{"formula": "tetragonal La4SiTe3", "sg": "I4/mmm, tetragonal", "xc": "r²SCAN+rVV10", "volume [Å³ per atom]": 33.0}
{"formula": "tetragonal SrRu4B4", "sg": "P4_2/n, tetragonal", "xc": "r²SCAN", "volume [Å³ per atom]": 12.7}
{"formula": "hexagonal ErPtAs", "sg": "P6_3/mmc, hexagonal", "xc": "r²SCAN", "volume [Å³ per atom]": 19.6}
{"formula": "cubic AlV4Se8", "sg": "F-43m, cubic", "xc": "r²SCAN", "volume [Å³ per atom]": 20.4}
{"formula": "orthorhombic CeNiAl4", "sg": "Cmcm, orthorhombic", "xc": "r²SCAN", "volume [Å³ per atom]": 17.7, "measured": "volume = 18.17 Å³/atom (diffraction)"}
{"formula": "BaYb2I6", "sg": "P-31m", "xc": "r²SCAN+rVV10", "volume [Å³ per atom]": 44.4}
{"formula": "triclinic KLiCuBr4", "sg": "P-1, triclinic", "xc": "r²SCAN+rVV10", "volume [Å³ per atom]": 28.9}
{"formula": "Sr2MnPt4Ga3", "sg": "P-4m2", "xc": "r²SCAN", "volume [Å³ per atom]": 19.6}
{"formula": "hexagonal ScMgGa", "sg": "P6_3/mmc, hexagonal", "xc": "r²SCAN", "volume [Å³ per atom]": 19.6}
{"formula": "Na4Sc3InS8", "sg": "R-3m", "xc": "r²SCAN", "volume [Å³ per atom]": 20.4}
{"formula": "orthorhombic Mn3P", "sg": "Cmcm, orthorhombic", "xc": "r²SCAN", "volume [Å³ per atom]": 12.9, "measured": "Mn3P (I-4): volume = 12.13 Å³/atom (diffraction)"}
{"formula": "orthorhombic CuCdPdO4", "sg": "Imma, orthorhombic", "xc": "r²SCAN+U", "volume [Å³ per atom]": 12.1}
{"formula": "monoclinic Sr(BrO3)2", "sg": "Cc, monoclinic", "xc": "r²SCAN", "volume [Å³ per atom]": 15.9}
{"formula": "orthorhombic Sb(SeH)Se", "sg": "Pnma, orthorhombic", "xc": "r²SCAN+rVV10", "volume [Å³ per atom]": 22.9}
{"formula": "orthorhombic Li6NBr3", "sg": "Ibca, orthorhombic", "xc": "r²SCAN", "volume [Å³ per atom]": 18.5, "measured": "Li6NBr3 (Fm-3m): volume = 17.59 Å³/atom (diffraction)"}
{"formula": "orthorhombic HgZnTe2", "sg": "Pmc2_1, orthorhombic", "xc": "r²SCAN+rVV10", "volume [Å³ per atom]": 31.2}
{"formula": "trigonal Cu6Br5Cl", "sg": "P3m1, trigonal", "xc": "r²SCAN+rVV10", "volume [Å³ per atom]": 21.1}
{"formula": "orthorhombic La2Pt3P", "sg": "Fmmm, orthorhombic", "xc": "r²SCAN", "volume [Å³ per atom]": 22.1}
{"formula": "monoclinic CrNi6Rh2", "sg": "C2/m, monoclinic", "xc": "r²SCAN", "volume [Å³ per atom]": 11.6}
{"formula": "Na3Cr2TiS6", "sg": "C2/m", "xc": "r²SCAN", "volume [Å³ per atom]": 18.1}
{"formula": "Sr3Mg2In3", "sg": "Cmcm", "xc": "r²SCAN", "volume [Å³ per atom]": 32.2}
{"formula": "monoclinic BaFeO2Br", "sg": "C2/m, monoclinic", "xc": "r²SCAN+U", "volume [Å³ per atom]": 21.5}
{"formula": "monoclinic BaNiSn", "sg": "P2_1/c, monoclinic", "xc": "r²SCAN", "volume [Å³ per atom]": 27.6}
{"formula": "rhombohedral K2Ca(TeO3)2", "sg": "R-3m, rhombohedral", "xc": "r²SCAN", "volume [Å³ per atom]": 18.4}
{"formula": "monoclinic CsNpPuO6", "sg": "C2/m, monoclinic", "xc": "r²SCAN", "volume [Å³ per atom]": 19.0}
{"formula": "CrN", "sg": "I4/m", "xc": "r²SCAN", "volume [Å³ per atom]": 11.9, "measured": "CrN (Fm-3m): volume = 8.92 Å³/atom (diffraction)"}
{"formula": "Cu5Zn", "sg": "C2/m", "xc": "r²SCAN", "volume [Å³ per atom]": 11.8}
{"formula": "orthorhombic La2NiSn6", "sg": "Amm2, orthorhombic", "xc": "r²SCAN", "volume [Å³ per atom]": 26.7}
{"formula": "LaAuGa", "sg": "P-6m2", "xc": "r²SCAN", "volume [Å³ per atom]": 23.6}
{"formula": "monoclinic RbLiCd3O4", "sg": "Cm, monoclinic", "xc": "r²SCAN", "volume [Å³ per atom]": 15.5}
{"formula": "tetragonal MgMnInO4", "sg": "P4_122, tetragonal", "xc": "r²SCAN+U", "volume [Å³ per atom]": 11.6}
{"formula": "AgZnIrF6", "sg": "P-31c", "xc": "r²SCAN", "volume [Å³ per atom]": 14.3}